{"compound": "gallium mononitride (GaN)", "method": "PBE+D3", "computed band-gap energy [eV]": 1.8, "measured": "band gap = 3.36 eV (bulk)"}
{"compound": "ordered W0.5Mo0.5Se2", "space_group": "P-6m2, hexagonal", "method": "GW (G₀W₀@PBE)", "computed band-gap energy [eV]": 1.3, "measured": "W0.5Mo0.5Se2 (monolayer, P63/mmc): optical gap = 1.57 eV (monolayer, 300 K, photoluminescence)"}